Simulation summary

## IrPRu in Pnma
r²SCAN results
volume: 14.2 Å³ per atom

## Ca7V4O17 in R-3m
r²SCAN results
volume: 14.1 Å³ per atom

## Cu3PS4 in P-43m
r²SCAN+rVV10 results
volume: 17.0 Å³ per atom
measured: Cu3PS4 (Pmn21): volume = 17.52 Å³/atom (diffraction)

## BiO6Sr2Ta in R3
GGA-PBE results
volume: 15.6 Å³ per atom

## PPtY in P-6m2
r²SCAN results
volume: 19.0 Å³ per atom

## AcCuO2 in Pnma
r²SCAN+rVV10 results
volume: 17.9 Å³ per atom

## AgPt in Fd-3m
r²SCAN results
volume: 16.0 Å³ per atom

## CsSbO2 in C2/c
r²SCAN+rVV10 results
volume: 23.1 Å³ per atom

## La2Tl in I4/mmm
GGA-PBE results
volume: 31.8 Å³ per atom

## BiK4Li2Sb in Amm2
HSE06+D3 results
volume: 33.3 Å³ per atom

## rock salt ClTl in Fm-3m
r²SCAN+rVV10 results
volume: 32.2 Å³ per atom
measured: ClTl (Pm-3m): volume = 29.68 Å³/atom (diffraction)

## AsRhTi in Pnma
r²SCAN results
volume: 14.9 Å³ per atom
measured: volume = 14.88 Å³/atom (diffraction)

## PtRaSi in P213
r²SCAN results
volume: 25.9 Å³ per atom

## Th3P4-type Ti3N4 in I-43d
r²SCAN results
volume: 9.1 Å³ per atom

## GaLaPd2 in Pnma
r²SCAN results
volume: 19.9 Å³ per atom

## B2ErNi2 in C2/c
r²SCAN results
volume: 11.8 Å³ per atom